[DFT-r2SCAN] PbSrF4 (P4/mmm) (remark: doubtful: it includes the strain energy of another functional's geometry): ΔHf = -3.46 eV/atom
[DFT (LDA)] L10 MnGa (P4/mmm), at 3 GPa (remark: without LO-TO splitting): highest optical phonon frequency at Γ = 293 cm-1
[HSE06@PBE] β-gallium selenide, applied [1-100]–[0001] shear of +2.25%: calculated band-gap energy = 1.59 eV [measured: unstrained GaSe (P63/mmc): band gap 2.01 eV (295 K, photoluminescence peak)]
[PET-MAD-S 1.6 (machine-learned potential)] ordered Sn0.4375Ge0.1875Si0.375 (Pm), +1.5% (010) biaxial strain: E_strained − E_unstrained = 4.025 meV/atom, mean in-plane stress (negative in compression) = 1.590 GPa
[DFT-r2SCAN] AlIn6P2As5 (Cm): ΔHf = -0.42 eV/atom
[PBE+D3(BJ)] Sc2Se2Te (R3m), -0.5% (0001) biaxial strain: out-of-plane strain ε⊥ for the (0001) orientation = 0.274 %
[DFT-PBE] ZnCd6STe6 (Cm), +1% biaxial strain parallel to (100), zero out-of-plane strain: hole conductivity effective mass (directional harmonic mean) = 0.157 m_e
[DFT-r2SCAN] Ti2CaBaO6 (P4/mmm), at 4 gigapascals: lattice parameter a = 3.904 Å, c lattice constant = 7.793 Å, crystal density = 5.160 g/cm3, nearest-neighbor distance averaged over all atoms = 2.093 Å, minimum first-shell distance around Ca = 2.683 Å, largest Ca–ligand distance in the first coordination shell = 2.761 Å